r²SCAN run on ReZrSi (space group Pnma) finished: mass density = 10.45 g/cc, cohesive energy = 6.66 eV per atom, DOS at E_F = 0.739 per eV per atom
band alignment in G0W0 (on r²SCAN's bands) run on wolframite-type TaScO4 (010) surface finished: ionization energy (G0W0) = 8.48 eV, G0W0 electron affinity of the most stable surface = 2.13 eV
r²SCAN run on Ni7Zr2 (space group C2/m) finished: G-modulus = 81 GPa, Young modulus = 213 GPa
r²SCAN run on Zr4GaN2 (space group Cmcm), (130) surface (remark: on (130), next to Ga and Zr) finished: energy of dissociatively adsorbed H2 with adjacent fragments, using the r²SCAN functional = -1.05 eV
GW (G0W0 from r²SCAN) run on chalcopyrite MgSiP2 (space group I-42d), start: r²SCAN finished: theoretical bandgap = 2.34 eV [measured: band gap = 2.34 eV (chalcopyrite, UV-vis-NIR transmittance)]
r²SCAN run on Zn4MoHf (space group F-43m) finished: net magnetic moment μ = 0.00 μB per atom
r²SCAN run on Al5Au7La (space group Imm2) finished: mass density = 11.79 g/cc, signed distance to the hull of all other phases (positive above) = 43 meV/atom, cohesive energy = 4.05 eV per atom, DOS at E_F = 0.26 per eV per atom
r²SCAN run on NbAgCs2S4 (001) surface (space group Fddd) finished: E_vac − E_VBM = 4.70 eV
r²SCAN run on CrPdO2 delafossite finished: degree of elongation of the equilibrium particle shape = 1.37, flatness of the Wulff polyhedron = 1, surface energy weighted by Wulff facet area fractions = 1.475 J/m^2, formation energy of a 5 nm nanoparticle = -1.554 eV per atom, sphericity of the equilibrium crystal shape = 0.89
r²SCAN run on Ni3Zr3C (space group Fd-3m) finished: mass density = 7.54 g/cc, signed distance to the hull of all other phases (positive above) = 97 meV/atom, cohesive energy = 6.04 eV per atom, DOS at E_F = 0.75 per eV per atom
r²SCAN run on SrLaAl (space group P63/mmc) finished: bulk modulus = 34 GPa
r²SCAN run on WGa7Cu8O16 (space group P1) finished: bulk modulus = 109 GPa
r²SCAN run on V2Cr2C3 (space group C2/m) finished: maximum local magnetic moment = 1.39 μ_B, saturation magnetization = 0.00 T, magnitude of the spin polarisation of the Fermi-level density of states = 0.00 %, energy change from FM to the most stable non-FM ordering = -46 meV per magnetic atom
r²SCAN run on HfSnO4 (space group Cmmm) finished: mass density = 8.09 g/cc, signed distance to the hull of all other phases (positive above) = 26 meV/atom, cohesive energy = 6.31 eV per atom
r²SCAN+rVV10 run on Ni2Er7Te2 (space group Imm2) (remark: 4f moments left out; the magnetic order is undecided) finished: net magnetic moment μ = 0.03 μB per atom
DD-RSH-CAM, as a correction to r²SCAN run on Bi2Ba4O (100) surface (space group I4mm) (remark: a learned potential puts a cut that couldn't be used 0.16 J/m² lower) finished: electron affinity (EA) from the DD-RSH-CAM hybrid functional = 1.77 eV, E_vac − E_VBM (DD-RSH-CAM, lowest-energy surface) = 2.92 eV